DFT results

[PET-MAD-S 1.6 (machine-learned potential)] ordered Hf₀.₂₅Ti₀.₇₅O₂ in No. 12, under uniaxial strain of +3% in the [010] direction, other dimensions fixed: energy relative to the unstrained cell = 13.79 meV/atom, uniaxial stress, positive in tension = 13.16 GPa
[SCAN] Sr₂HfTiO₆ in No. 25 (remark: doubtful): hole mass (harmonic mean over directions) = 1.329 m_e
[HSE06@PBE] PbSnO₂ in No. 129, (001) plane strained biaxially by +1.6%, remaining dimensions unchanged: calculated smallest direct gap = 2.515 eV
[PBE] LiAlS₂ in No. 156, at the lattice parameters of LiGaS₂: calculated band gap = 0.00 eV
[PBEsol] Ca2ZnO2Cl2 in I4/mmm: lattice constant a = 3.950 Å, lattice constant c = 14.40 Å, density = 3.671 g/cm³, mean distance to the nearest neighbour = 2.314 Å, shortest distance from Zn to its first shell of neighbours = 1.975 Å, longest distance from Zn to its first shell of neighbours = 1.975 Å
[PET-MAD-S 1.6 (machine-learned potential)] ordered W₀.₂₅Mo₀.₇₅N in No. 164, -0.75% uniaxial deformation along [0001]: energy relative to the unstrained cell = 0.854 meV/atom, uniaxial stress, positive in tension = -3.641 GPa
[PBE] Zn4TeSe3 in P-43m, at 4 GPa: hole mass (harmonic mean over directions) = 0.216 m_e
[LAK] GeSiCSn in Pm, -0.5% biaxial strain in the (010) plane: calculated band gap = 0.00 eV
[PBE] CuRu₃Al₂ in No. 164, at the lattice parameters of NbRu₃Al₂: resistivity times mean free path, ρλ (along c) = 9.631 10⁻¹⁶ Ω m²
[r2SCAN] TaCo₂Al in No. 123: bulk modulus = 202 GPa
[PET-MAD-S 1.6 (machine-learned potential)] Ga₃AlB₂N₆ in No. 8: volume = 9.3 Å³/atom
[PBEsol] Zn₆SSe₅ in No. 156: elastic constant C13 = 38.91 GPa, elastic constant C33 = 128.1 GPa, elastic constant C44 = 24.14 GPa, Poisson's ratio (Hill average) = 0.310, longitudinal speed of sound in a polycrystal = 4.500 km/s, transverse speed of sound in a polycrystal = 2.361 km/s
[PET-OMat-S (machine-learned potential)] PbSiC₂ in No. 156, (10-10) plane strained biaxially by -1.5%, remaining dimensions unchanged (remark: without LO-TO splitting): highest zone-center phonon frequency = 805 cm-1
[PBEsol] Cs₃LuCl₃Br₃ in No. 160, P = 1 GPa: lattice constant a = 8.374 Å, lattice constant c = 19.01 Å, density = 3.969 g/cm³, mean distance to the nearest neighbour = 2.869 Å, shortest distance from Br to its first shell of neighbours = 2.696 Å, longest distance from Br to its first shell of neighbours = 2.696 Å
[HSE06] V₃S₄Se₂ in No. 164: net magnetic moment = 0.36 μB/atom
[PBEsol] Ta₃Sn in No. 194: density of states within about 0.2 eV of the Fermi level = 1.071 states/eV per atom
[PET-MAD-S 1.6 (machine-learned potential)] ordered Ba₀.₂₅Sr₀.₇₅F₂ in No. 221: longitudinal speed of sound in a polycrystal = 5.071 km/s, transverse speed of sound in a polycrystal = 2.777 km/s, elastic Debye temperature = 358.0 K
[WC] YTaO₄ in No. 65 (remark: doubtful): mean electron effective mass = 0.84 m_e
[PBEsol] tetragonal HfO₂, +3% (001) biaxial strain: mean electronic relative permittivity = 5.175, long-wavelength refractive index (mean over directions) = 2.275, birefringence (extraordinary less ordinary index) = -0.172; vs experimental value: unstrained HfO2 (phase not stated): electronic permittivity 4 (from refractive index squared), refractive index 2.122 (at 589 nm)
[PBEsol] Sr2HfSnO6 in Fm-3m: mean electron effective mass = 0.34 m_e
[AM05] Pb2TiSnO6 in P4/mmm: hole mass (harmonic mean over directions) = 0.474 m_e
[rVV10] HfNbN₂ in No. 123: density of states within about 0.2 eV of the Fermi level = 0.464 states/eV per atom, mean Fermi velocity = 7.979 10⁵ m/s
[PBE+D3(BJ)] ZrPtS₄ in No. 10, -1.5% uniaxial deformation along [010]: hole mass (harmonic mean over directions) = 0.535 m_e, energy relative to the unstrained cell = 2.181 meV/atom, uniaxial stress, positive in tension = -2.259 GPa
[PBE+D3(BJ)] B₂NP in No. 156: density of states within about 0.4 eV of the Fermi level = 0.217 states/eV per atom
[PBEsol] ordered In₀.₅Sc₀.₅N in No. 33: density = 5.271 g/cm³, mean distance to the nearest neighbour = 2.107 Å, lattice constant a = 6.117 Å, lattice constant b = 7.052 Å, lattice constant c = 5.486 Å, shortest distance from In to another atom = 2.157 Å
[MACE-MPA-0 (machine-learned potential)] Na6CTe in P-6m2: volume = 25.5 Å³/atom
[r2SCAN+D3(BJ)] Sn₂GeSiO₈ in No. 10: lowest optical phonon at the zone centre (negative if imaginary) = 134.4 cm⁻¹
[SevenNet-0 (machine-learned potential)] wurtzite InP in P63mc (remark: without LO-TO splitting): highest zone-center phonon frequency = 313 cm-1; vs experimental value: InP (zincblende, F-43m): highest zone-centre phonon 308.2 cm⁻¹ (4.2 K, quoted from earlier work)
[vdW-DF-C09] TiV₂NbO₈ in No. 12: density of states within about 0.4 eV of the Fermi level = 0.502 states/eV per atom, spin polarisation near the Fermi level = 87.21 %, largest spin moment on one atom = 1.252 μB
[optB88-vdW] NbAlN in No. 129 (remark: doubtful: it includes the strain energy of another functional's geometry): formation energy = -0.67 eV/atom
[HSE03] Ga₂InP₂As in No. 44: calculated smallest direct gap = 1.435 eV
[MACE-MPA-0 (machine-learned potential)] K₂TaSbO₆ in No. 123 (remark: without LO-TO splitting): highest zone-center phonon frequency = 771 cm-1